DFT results

Formula; Symmetry; System; Theory; Remark; Result; lab value
GdCuO2; P63/mmc; -3% biaxial strain in the (0001) plane, other dimensions held; PBEsol+SOC; -; "maximum site-projected spin moment 6.711 μ_B; magnitude of the largest atomic orbital magnetic moment 0.023 μ_B"; -
GeW₃; Pm3̄n; on the lattice of Cr3Ge; r2SCAN meta-GGA; -; "mean nearest-neighbour (NN) spacing 2.340 angstrom; average distance from the W site to its 14 nearest neighbors 2.642 angstrom"; -
Ag₂Al₂Ga; P3̄m1; -; DFT (PBEsol); -; lowest zone-center optical phonon frequency (negative if imaginary) 65.34 cm^-1; -
Sc4Cu3Ag; Im-3m; -; DFT-LDA; -; compression modulus 107 GPa; -
NaScTe₂; P4̄2₁m; -; MS-B86bl; doubtful; CBM effective mass 0.69 m_e; -
Cu3Au-type Ir₃V; -; +3% uniaxial strain along [001], other dimensions held; r2SCAN meta-GGA; -; lowest zone-center optical phonon frequency (negative if imaginary) 77.40 cm^-1; -
Mg2GeO4; Cmc21; at 5 GPa; DFT (PBEsol); -; mean atomic volume 9.2 Å³ per atom; Mg2GeO4 (Fd-3m) at ambient pressure: volume 10.01 Å³/atom (diffraction)
F₆MnRb₂V; Fm3̄m; -; MACE-MPA-0 (machine-learned potential); without LO-TO splitting; top zone-centre optical mode 428 cm^-1; -
CuNbZn; P6̄m2; -; HSE06 hybrid DFT; -; lowest zone-center optical phonon frequency (negative if imaginary) 74.54 cm^-1; -
magnesium nitride (Mg₃N₂); P6₃/mmc; -; r2SCAN meta-GGA; -; "C33 226.7 GPa; C44 92.13 GPa; Poisson's ratio (Hill) 0.223; longitudinal sound velocity vl (polycrystalline) 9.191 km/s; aggregate shear-wave velocity VS 5.485 km/s; Debye characteristic temperature from elastic data 779.5 K"; -
beta-ZrSi; Cmcm; +2% biaxial strain in the (010) plane; r2SCAN meta-GGA; without LO-TO splitting; top zone-centre optical mode 367 cm^-1; -
Ag₂CdSe₄; I4₁/a; at 2 GPa; DFT (PBEsol); "doubtful: the cell's symmetry or starting geometry may have kept it from a lower structure; without LO-TO splitting"; top zone-centre optical mode 249 cm^-1; -
LaV2Si2C; P4/mmm; -; DFT-LDA; -; mean atomic volume 14.7 Å³ per atom; -
AuBa₂LiO₄; P4/mmm; -; CAM-B3LYP; -; computed electronic band gap 5.50 eV; -
hydrogen (H); I4/mmm; -; r2SCAN+D3(BJ); doubtful: two programs disagree under rVV10; mean atomic volume 12.9 Å³ per atom; -
HfO₄Sn; Cmmm; 1 + 1 superlattice; DFT (PBEsol); -; "average lattice thermal conductivity at 300 K 30.30 W/mK; direction-averaged lattice contribution to the thermal conductivity at 300 K with every element isotopically pure 30.85 W/mK"; -
HgP2; Pna21; -; DFT (PBEsol); -; low-frequency dielectric constant 16.1; -
wurtzite Si₀.₅Ge₀.₅; -; +1.2% shear strain between [11-20] and [0001]; DFT-LDA; -; lowest zone-center optical phonon frequency (negative if imaginary) 66.50 cm^-1; -
AgAu₂Ga; I4/mmm; on the lattice of Pt2AgGa; DFT (PBEsol); without LO-TO splitting; top zone-centre optical mode 209 cm^-1; -
AgLi₂PSe₄; I4̄2m; -; r2SCAN meta-GGA; -; "direction-averaged hole mass mh (harmonic mean) 0.970 m_e; maximum zone-centre phonon frequency ω_max of the modelled cell 421.4 cm^-1"; -
AuZn₄; I4/mmm; -; HISS; doubtful: this method may have relaxed the cell to another structure than the given one; mean atomic volume 15.3 Å³ per atom; -
FeRuSc₂; P4/mmm; -; HSE06 hybrid DFT; doubtful; mean atomic volume 17.1 Å³ per atom; -
Al₃Ni₆Ta₂Ti; Immm; -; r2SCAN meta-GGA; -; average distance from Ta to its 8 nearest neighbors 2.559 angstrom; -
Cu₃O; P3̄1m; at 12 GPa; DFT (PBEsol); -; density of states within about 0.2 eV of the Fermi energy 0.224 states/eV per atom; -
antiperovskite InLa₃O; -; +1.5% uniaxial strain along [110]; DFT (PBEsol); -; computed electronic band gap 0.00 eV; unstrained InLa3O (perovskite, Pm-3m): band gap 0 eV (a metal, no gap)
Cu₂RuW; Amm2; -; DFT (PBEsol); -; Debye characteristic temperature from elastic data 382.0 K; -
Ta6WPt; I4/mmm; -; DFT (PBEsol); -; lowest zone-center optical phonon frequency (negative if imaginary) 104.5 cm^-1; -
SrAuBi; P-6m2; -; PET-OMat-S (machine-learned potential); -; mean atomic volume 31.3 Å³ per atom; SrAuBi (P63/mmc): volume 28.80 Å³/atom (diffraction)
Fe2Ni3Ag; P4/mmm; -; WC; -; computed electronic band gap 0.00 eV; -
LaSF; P63/mmc; -; DFT (PBEsol); -; mean atomic volume 18.9 Å³ per atom; LaSF (P4/nmm): volume 18.96 Å³/atom (diffraction)
CuNiPt₂; Pmmm; -; r2SCAN meta-GGA; -; computed electronic band gap 0.00 eV; -
rubidium aluminate (RbAlO₂); I4̄2d; -; revTPSS; -; mean atomic volume 15.7 Å³ per atom; RbAlO2 (Fd-3m): volume 15.47 Å³/atom (diffraction)